Computed values

AgSbSeTe (space group P3m1), -1% equibiaxial strain in (0001) by PBE (remark: without LO-TO splitting) → top optical phonon 151 cm⁻¹
MnTe (space group Fm-3m) by PBEsol (remark: not the ground state; without LO-TO splitting) → top optical phonon 168 cm⁻¹ [observed: MnTe (F-43m): highest zone-centre phonon = 190 cm⁻¹ (film, 17 K, Raman scattering)]
trigonal Te (space group P3121) by PBE+rVV10L (remark: without LO-TO splitting) → top optical phonon 126 cm⁻¹ [observed: highest zone-centre phonon = 141 cm⁻¹ (Raman at room temperature)]
Zn<sub>3</sub>Hg<sub>3</sub>S<sub>5</sub>Se (space group P3m1) by PET-OMat-S (machine-learned potential) (remark: without LO-TO splitting) → top optical phonon 309 cm⁻¹
CuAl (space group Pmmn), +1.2% equibiaxial strain in (010) by PET-MAD-S 1.6 (machine-learned potential) (remark: without LO-TO splitting) → top optical phonon 331 cm⁻¹
WHfO<sub>5</sub> (space group I4mm) by MACE-MPA-0 (machine-learned potential) (remark: without LO-TO splitting) → top optical phonon 924 cm⁻¹
Ru<sub>4</sub>GeSi<sub>3</sub> (space group Pm) by SevenNet-l3i5 (machine-learned potential) (remark: without LO-TO splitting) → top optical phonon 396 cm⁻¹
Zr<sub>2</sub>MgN<sub>3</sub>I (space group P4/mmm) by PET-OMAD-S (machine-learned potential) (remark: without LO-TO splitting) → top optical phonon 646 cm⁻¹
TiNbSi2 (space group Immm), -3.6% uniaxial strain along [010] by PET-MAD-S 1.6 (machine-learned potential) (remark: without LO-TO splitting) → top optical phonon 367 cm⁻¹
fluorite-type Ga<sub>2</sub>Pt (space group Fm-3m) by PBE (remark: without LO-TO splitting) → top optical phonon 164 cm⁻¹
C, sheet by PBEsol (remark: without LO-TO splitting) → top optical phonon 1588 cm⁻¹
Fe2Ag4GaSi (space group R-3m) by SevenNet-l3i5 (machine-learned potential) (remark: without LO-TO splitting) → top optical phonon 184 cm⁻¹
Nb<sub>3</sub>Ta<sub>2</sub>P<sub>5</sub> (space group Amm2) by PET-OMAD-S (machine-learned potential) (remark: without LO-TO splitting) → top optical phonon 378 cm⁻¹
Pb<sub>4</sub>TeSe<sub>3</sub> (space group Pm-3m), -2.4% uniaxial deformation along [111] by GFN1-xTB (tight binding) (remark: without LO-TO splitting) → top optical phonon 114 cm⁻¹
TiZrHfN<sub>3</sub> (space group I4mm) by SevenNet-l3i5 (machine-learned potential) (remark: without LO-TO splitting) → top optical phonon 586 cm⁻¹
2H-InCuO<sub>2</sub>, +2.4% shear, axes [11-20] and [0001] by vdW-DF-cx (remark: without LO-TO splitting) → top optical phonon 694 cm⁻¹ [observed: unstrained InCuO2 (3-layer polytype, R-3m): highest zone-centre phonon = 678 cm⁻¹ (powder, Raman)]
AlGaAg<sub>2</sub>S<sub>4</sub> (space group I-4), +0.8% equibiaxial strain in (001) by PBEsol (remark: without LO-TO splitting) → top optical phonon 425 cm⁻¹
CuCa<sub>2</sub>O<sub>2</sub>Br<sub>2</sub>, 2D sheet, biaxial in-plane strain ε = +1.6% by PBEsol (remark: without LO-TO splitting) → top optical phonon 575 cm⁻¹
Mg2AsBr (space group R3m), at 2 GPa by vdW-DF-cx (remark: without LO-TO splitting) → top optical phonon 343 cm⁻¹
TiZrBa<sub>2</sub>O<sub>6</sub> (space group P4mm), -1% uniaxial deformation along [100] by rigid-ion Morse (force field) (remark: without LO-TO splitting) → top optical phonon 842 cm⁻¹
GaIn<sub>2</sub>Sb<sub>3</sub> (space group P-3m1) by MACE-MPA-0 (machine-learned potential) (remark: without LO-TO splitting) → top optical phonon 102 cm⁻¹
Mo<sub>7</sub>Ti (space group P2/m) by EAM (force field) (remark: without LO-TO splitting) → top optical phonon 308 cm⁻¹
ZrMoS4 (space group P-6m2), -2.4% biaxial strain in the (0001) plane by PBE+D3(BJ) (remark: without LO-TO splitting) → top optical phonon 441 cm⁻¹
ZnPbMgS<sub>3</sub> (space group P3m1) by PET-MAD-S 1.6 (machine-learned potential) (remark: without LO-TO splitting) → top optical phonon 314 cm⁻¹